Computed values

## zircon-type lanthanum phosphate
r2SCAN results
ΔHf: -3.26 eV atom⁻¹
experiment: LaPO4 (P21/c): formation enthalpy -1994 kJ/mol, or -3.445 eV/atom (powder, 298 K, oxide melt solution calorimetry)

## Ca3PtCu3 (C2/m)
r2SCAN results
mean Bader atomic volume of calcium: 15.1 Å3
mean Bader atomic volume of platinum: 29.2 Å3
mean Bader atomic volume of copper: 25.6 Å3

## tetragonal intermetallic Zr2InAl (P4/mmm)
r2SCAN results
bulk modulus: 104 GPa

## orthorhombic rubidium disulfide (Immm)
r²SCAN+rVV10 results
mean Bader charge on rubidium atoms: 0.81 e
mean Bader charge on sulfur atoms: -0.81 e

## monoclinic K2UZr2Te6 (potassium uranium zirconium telluride) (C2/m)
r²SCAN+rVV10 results
V/N: 35.1 Å³/atom

## Rb2BaO2 (P21/c)
r²SCAN+rVV10 results
ΔHf: -1.77 eV atom⁻¹

## hexagonal LaPd6As4 (lanthanum palladium arsenide) (P-6m2)
r2SCAN results
elastic tensor component C11: 174 GPa
elastic tensor component C12: 129 GPa
elastic tensor component C13: 103 GPa
elastic tensor component C33: 181 GPa
elastic tensor component C44: 28.5 GPa

## Pd2Pt (P-3m1)
r2SCAN results
magnetic moment per atom: 0.40 μ_B/atom

## Cs2CoPd2S4 (Fmmm)
r²SCAN+rVV10 results
Co quadrupolar coupling magnitude: 115 MHz
highest NQR transition frequency for Co: 22.9 MHz
electric field gradient Vzz at S: -4.18 ×10²¹ V/m²
EFG asymmetry parameter η at the S site: 0.92
S quadrupolar coupling magnitude: 7.02 MHz
highest NQR transition frequency for S: 3.98 MHz

## tetragonal intermetallic Zr2VZn (P4/mmm)
r2SCAN results
absorption cross section per unit volume of a small sphere in water from 400 to 700 nm: 12 μm²/μm³
absorption cross section per unit volume of a small sphere in water from 700 to 1350 nm: 5.4 μm²/μm³

## cubic intermetallic Lu6Mn23 (Fm-3m)
r2SCAN results
DOS at EF: 0.47 per eV per atom

## orthorhombic intermetallic Sr3AgAu2 (Cmmm)
r2SCAN results
R(450 nm): 39 %
R(550 nm): 42 %
R(633 nm): 40 %
R(650 nm): 41 %

## trigonal intermetallic Li3TbBi2 (P-3m1)
r2SCAN results
5d orbital population per Tb atom (occupied states): 2.0
6s orbital population per Bi atom (occupied states): 1.7
bismuth 6s band centre (filled states only, Fermi level at zero): -11.19 eV
6p orbital population per Bi atom (occupied states): 4.4
bismuth 6p band centre (filled states only, Fermi level at zero): -2.67 eV

## tetragonal intermetallic YSc5Al4 (P4/mmm)
r2SCAN results
minimum Sc–Al interatomic distance: 2.92 Å
minimum Y–Y interatomic distance: 3.38 Å

## monoclinic Fe2C2N3H3F5 (C2/c)
r2SCAN results
largest sphere-integrated spin magnetisation: 3.79 Bohr magnetons
mean spin-splitting energy over the uppermost 1 eV of the occupied bands: 0.088 eV
splitting between spin-up and spin-down bands averaged over the bottom 1 eV of empty states: 0.027 eV
maximum current spin polarization: 100 %
relative energy of the lowest-lying non-altermagnetic spin structure (lowest altermagnet taken as zero): 1.2 meV per magnetic atom

## Cs2TeCl4F2 (I4/mmm)
r²SCAN+rVV10 shifted to the HSE06 gap results
refractive index at 589 nm (E ⊥ c): 2.05
refractive index for 589 nm light polarised parallel to the c-axis: 1.72

## hexagonal Mg14CuSb (magnesium copper antimonide) (P-6m2)
r2SCAN results
unscreened intraband plasma energy: 4.51 eV
minimum Drude plasma frequency over polarization directions: 4.16 eV
energy of the lowest plasmon mode: 11.62 eV
−ε′/ε″ (633 nm): 1.6
solar absorptance of an opaque sample: 17 %
luminous transmittance of a 10 nm thick film: 19 %

## cubic FeSn3Se (iron tin selenide) (Pm-3m)
r2SCAN results
mean Bader atomic volume of iron: 14.1 Å3
mean Bader atomic volume of tin: 23.3 Å3
mean Bader atomic volume of selenium: 32.6 Å3

## Ag2CoSn3Se8 (R-3m)
r2SCAN results
5p orbital population per Sn atom (occupied states): 2.0
4p orbital population per Se atom (occupied states): 4.5
selenium 4p band centre (filled states only, Fermi level at zero): -3.29 eV

## monoclinic Li2MnBr5 (lithium manganese bromide) (Cm)
r²SCAN+U+rVV10 results
electron DOS mass mde: 1.7 m₀
effective density of states in the conduction band at 300 K: 5.6e+19 per cm³
energy difference from the first conduction band to the next with the same spin: 2.84 eV
effective mass of a hole (m*h): 2.1 m₀
valence-band density-of-states effective mass: 3.3 m₀
effective density of states at the valence band edge at 300 K: 1.5e+20 per cm³

## monoclinic intermetallic IrBi2 (P2_1/c)
r²SCAN+rVV10 results
elastic tensor component C46: -22.4 GPa

## monoclinic PtSnF6 (platinum tin fluoride) (C2/m)
r²SCAN+rVV10 shifted to the HSE06 gap results
direct absorption onset at α = 1 μm⁻¹: 3.50 eV
calculated absorption onset relative to the band gap: 0.04 eV
direct absorption onset at α = 10 μm⁻¹: 6.88 eV
direct absorption coefficient at 589 nm: 0.00 per μm
η_max of an ideal 0.5 μm thick solar cell (direct transitions only): 1.1 %

## rhombohedral Co10Ge3O16 (R-3m)
r²SCAN+U results
average electron effective mass: 0.35 m₀

## tetragonal BiInNbO6 (bismuth indium niobium oxide) (P4_2nm)
r2SCAN results
6s orbital population per Bi atom (occupied states): 1.5
bismuth 6s band centre (filled states only, Fermi level at zero): -8.65 eV
6p orbital population per Bi atom (occupied states): 1.1
bismuth 6p band centre (filled states only, Fermi level at zero): -4.73 eV
5s orbital population per In atom (occupied states): 0.5
indium 5s band centre (filled states only, Fermi level at zero): -5.97 eV

## Y2SnS4 (C2/m)
r²SCAN+rVV10 results
average electron effective mass: 0.58 m₀

## monoclinic intermetallic Sr2Ir (C2/m)
r2SCAN results
calculated band gap including spin-orbit coupling: 0.00 eV

## monoclinic K3Y2BiO6 (potassium yttrium bismuth oxide) (C2/m)
r2SCAN results
E_hull: 25 meV per atom
E_coh: 4.99 eV atom⁻¹
mass density: 5.05 g/cc
formation energy per atom including spin-orbit coupling: -2.445 eV atom⁻¹

## Mn2SiO3(OH)2·H2O (Pca21)
r²SCAN+U+rVV10 results
m*h,∥c: 25 m₀
hole effective mass along a: 40 m₀

## tetragonal intermetallic HfPdAu (I4mm)
r2SCAN results
V/N: 17.5 Å³/atom

## Ba2RhZnN (P4/mmm)
r²SCAN+rVV10 results
ε1 at 633 nm: -0.95
imaginary dielectric function ε2(633 nm): 10

## trigonal RbPbSbBr6 (P312)
r²SCAN+rVV10 results
mean Bader atomic volume of rubidium: 29.7 Å3
mean Bader atomic volume of lead: 25.5 Å3
mean Bader atomic volume of antimony: 20.6 Å3
mean Bader atomic volume of bromine: 43.0 Å3

## triclinic C10H28Cl2N2O2S2 (P-1)
r²SCAN+rVV10 results
effective mass of holes at 9° to the b-axis: 2.0 m₀
hole effective mass mh* at 13° from the (100) normal: 14 m₀
hole eff. mass (3° from ab-plane normal): 38 m₀